formula  space group  case  functional  remark  result  expt.
La2Al2I  P63/mmc  neutral La vacancy, 40-atom cell  r²SCAN+D3(BJ)-ATM  -  near-Fermi-level density of states (DOS, window half-width ≈ 0.4 eV) 0.446 states/eV per atom  -
MnSe  R-3m, #166  Ni dopant on a Mn site, 1 of 14 replaced  r²SCAN  -  net spin magnetisation per cell 3 Bohr magnetons; maximum site-projected spin moment 4.357 Bohr magnetons  -
Pt2MoSi3  Pmc21, #26  Zn dopant on a Si site (next to 1 Mo, 5 Pt and 2 Si), 1 of 12 replaced  GGA-PBE  -  near-Fermi-level density of states (DOS, window half-width ≈ 0.4 eV) 0.219 states/eV per atom  -
CdZn2In2O6  R3m  Au substituting for Zn (site 1 of 2), 1 in 8  PBEsol+D3(BJ)  doubtful: the moment doesn't fit the electron count, so bands are partly filled on this k-mesh  theoretical E_gap (HOMO-LUMO) 0.000 eV  -
InSbSe2Te  -  two-dimensional crystal  GGA-PBEsol  -  a-axis lattice constant 4.077 Å; distance between the outermost atomic planes 6.806 Å  -
W4Ti (100) surface  C2/m, #12  19.2 Å thick layer  PET-OMat-S (machine-learned potential)  -  specific surface energy 3.35 J/m2  -
beta-GaS  -  two-dimensional crystal, thickness of 3 layers  DFT-LDA  -  theoretical band gap Eg 1.73 eV  GaS (beta-GaS, hexagonal layered, P63/mmc): band gap = 2.44 eV (few layers, 10.3 nm, spectroscopic imaging ellipsometry)
GaNaSe2 (101) surface  I4/mcm, #140  9.9 Å thick layer  PET-MAD-S 1.6 (machine-learned potential)  -  specific surface energy 0.49 J/m2  -
ZnMnSe2 (11-20) surface  P3m1, #156  6.1 Å thick layer  GGA-PBEsol  -  net magnetic moment μ 1.25 μB per atom  -
diamond cubic Si (110) surface  -  d_slab = 13.6 Å, hydrogen termination  GGA-PBE  -  film thickness t between the outermost non-hydrogen atom centers 11.57 Å; minimum interatomic distance excluding H atoms 2.356 Å  -
ordered Sn0.5Si0.5O2  P2, #3  -  HSE06@PBE  -  theoretical band gap Eg 4.54 eV  -
SnO  Pmn21, #31  two-dimensional crystal, thickness of 2 layers  optB88-vdW  -  E_vac − E_CBM 3.02 eV  SnO (P4/nmm): electron affinity = 3.8 eV (printed film about 4 nm thick, UPS)
CoMoSi (110) surface  F-43m, #216  3.9 Å thick layer  PET-OMat-S (machine-learned potential)  -  specific surface energy 1.97 J/m2  -
TbYGa4  P6/mmm  -  GGA-PBEsol  doubtful  near-Fermi-level density of states (DOS, window half-width ≈ 0.4 eV) 1.282 states/eV per atom; spin polarisation of the electronic states near the Fermi level -64.75 %  -
CuMgAs (001) surface  P4/nmm, #129  19.0 Å thick layer  DFT-LDA  doubtful: it includes the strain energy of another functional's geometry  specific surface energy 0.75 J/m2  -
Si2GeO6  C2, #5  B dopant on a Si site, 1 of 8 replaced  GGA-PBE  -  substitutional energy 4.12 eV  -
Zr3HfSe7S  C2, #5  -  r²SCAN  -  ΔH_mix relative to HfZr3S8 (C222) and HfZr3Se8 (C222) -3.054 meV/atom  -
Ge2Si  P3m1, #156  Sb dopant on a Ge site (site 3 of 8), doped with 12.5% antimony  r²SCAN  -  a-axis lattice constant 4.008 Å; cell length c 19.75 Å; average distance from the dopant site to its 4 nearest neighbors 2.579 Å; volumetric strain based on volume per atom 5.084 %  -
rock-salt MgO (001) surface  -  6.2 Å thick layer  DFT-LDA  -  ionization energy 5.52 eV  MgO (Fm-3m): ionisation energy = 6.7 eV (MIES)
wurtzite CdO  -  -  MACE-MPA-0+D3(BJ) (machine-learned potential)  -  volume 16.6 Å³ per atom  CdO (Fm-3m): volume = 12.94 Å³/atom (diffraction)
TiO2-II  Pbcn  -  GGA-PBE  doubtful: it includes the strain energy of another functional's geometry  formation enthalpy -3.01 eV/atom  TiO2 (TiO2 type): formation enthalpy = -945 kJ/mol
Mn2As (100) surface  P4/nmm, #129  7.1 Å thick layer  PET-OMat-S (machine-learned potential)  -  specific surface energy 1.26 J/m2  -
PtNi (11-20) surface  P-6m2, #187  9.5 Å thick layer  vdW-DF-cx  -  near-Fermi-level density of states (DOS, window half-width ≈ 0.2 eV) 1.703 states/eV per atom; spin polarisation of the electronic states near the Fermi level -65.10 %; maximum site-projected spin moment 0.839 Bohr magnetons  -
SnAlCu3Ag3  Pm, #6  Zn dopant on a Cu site (site 1 of 3), 1 of 12 replaced  PET-OMAD-S (machine-learned potential)  -  substitutional energy -0.13 eV  -